First-principles data

Crystal, Space group, Case, Theory, Result, experimental value
Ba2IrO3, Immm, -, HSEsol, lowest optical phonon frequency at Γ (imaginary shown as negative) 86.11 cm-1, -
Cd3SnTe4, #166, on the lattice of Pb3SnTe4, GGA-PBEsol, lowest optical phonon frequency at Γ (imaginary shown as negative) -40.94 cm-1, -
Be4SeO7, #216, -, GGA-PBEsol, lowest optical phonon frequency at Γ (imaginary shown as negative) 133.5 cm-1, -
NbW3, Immm, at 6 GPa, r²SCAN, lowest optical phonon frequency at Γ (imaginary shown as negative) 158.5 cm-1, -
Ta5NbC3, #156, -, MACE-MPA-0 (machine-learned potential), lowest optical phonon frequency at Γ (imaginary shown as negative) 49.83 cm-1, -
W3Ru, #71, on the lattice of V3Ru, GGA-PBEsol, lowest optical phonon frequency at Γ (imaginary shown as negative) 116.3 cm-1, -
In2AlP2As, P-3m1, -, SG4, lowest optical phonon frequency at Γ (imaginary shown as negative) 85.10 cm-1, -
NaAg3ZrTe4, #215, -, HSE, lowest optical phonon frequency at Γ (imaginary shown as negative) 36.10 cm-1, -
LaLuNb2O8, Cm, -1% biaxial strain in the (001) plane, GGA-PBEsol, lowest optical phonon frequency at Γ (imaginary shown as negative) 65.97 cm-1; average ε∞ 5.331; orientationally averaged refractive index in the long-wavelength limit 2.309, -
HfRh2Al, Fm-3m, -, optB88-vdW, lowest optical phonon frequency at Γ (imaginary shown as negative) 152.6 cm-1, -
SrMgCu2Cd2, #164, -, GGA-PBEsol, lowest optical phonon frequency at Γ (imaginary shown as negative) 63.15 cm-1, -
CaMg2Bi2, #164, at 1 GPa, r²SCAN, "lowest optical phonon frequency at Γ (imaginary shown as negative) 60.33 cm-1; mean κ_lat (T = 300 K) 5.777 W/(m K); κL (⊥ c, 300 K) 5.742 W/(m K); c-axis component of the lattice thermal conductivity tensor at 300 K 5.845 W/(m K); average lattice thermal conductivity of the isotopically pure crystal at 300 K 5.810 W/(m K)", "CaMg2Bi2 (P-3m1) at ambient pressure: thermal conductivity 2.91 W/(m K) (polycrystal, 295 K, less the electrons' part, measured total less Wiedemann-Franz electronic part); CaMg2Bi2 (P-3m1) at ambient pressure: thermal conductivity 2.9 W/(m K) (polycrystal, 302 K, less the electrons' part)"
Li2NaZnF6, #87, -, PET-MAD-S 1.6 (machine-learned potential), lowest optical phonon frequency at Γ (imaginary shown as negative) -191.6 cm-1, -
MoPtAl2, #123, -2% biaxial strain in the (001) plane, HSEsol+SOC, lowest optical phonon frequency at Γ (imaginary shown as negative) 103.3 cm-1, -
SnGeBi2S5, #160, -, r2SCAN+rVV10, lowest optical phonon frequency at Γ (imaginary shown as negative) 24.84 cm-1, -
Hf2ZnGa5, #65, -, HSE, lowest optical phonon frequency at Γ (imaginary shown as negative) 21.45 cm-1, -